{"compound": "Ca2MgPt4Ge3", "space_group": "P-4m2", "system": "-3% biaxial strain in the (110) plane", "method": "r2SCAN+SOC", "average DOS within approximately ±0.2 eV of the Fermi level [states/eV per atom]": 0.422}
{"compound": "rhombohedral gadolinium tantalum oxide (Gd6TaO12)", "space_group": "R-3", "method": "OFR2", "magnetic moment per atom [Bohr magnetons per atom]": 2.16}
{"compound": "hexagonal vanadium zinc aluminum carbide (V4ZnAlC2)", "space_group": "P-6m2", "system": "+3% uniaxial strain along [1-100], other dimensions held", "method": "r²SCAN", "remark": "doubtful", "energy difference ΔE with respect to the unstrained lattice [meV/atom]": 10.92}
{"compound": "monoclinic lead cadmium selenide (Pb5CdSe6)", "space_group": "C2/m", "method": "GGA-PBEsol", "calculated E_gap [eV]": 0.57}
{"compound": "C3H20N4O10", "space_group": "Fmm2", "system": "at 3 GPa", "expt.": "C3H20N4O10 (Fmm2) at ambient pressure: volume 8.10 Å³/atom (diffraction)", "method": "r2SCAN+D3(BJ)-ATM", "cell volume per atom [A^3/atom]": 7.2}
{"compound": "rhombohedral silver cyanide (AgCN)", "space_group": "R3m", "system": "-0.5% biaxial strain in the (11-20) plane", "method": "mTASK", "m_e* [mₑ]": 0.69}
{"compound": "tetragonal Sc-Pd-Ni compound ScPd2Ni", "space_group": "P4/mmm", "system": "spins alternating (001) planes", "method": "GGA-PBEsol", "magnetic moment per atom [Bohr magnetons per atom]": 0.00}
{"compound": "cubic rubidium lead rhodium fluoride (RbPbRhF6)", "space_group": "F-43m", "method": "MN15-L", "remark": "doubtful", "harmonic mean of the directional hole effective masses [mₑ]": 5.801}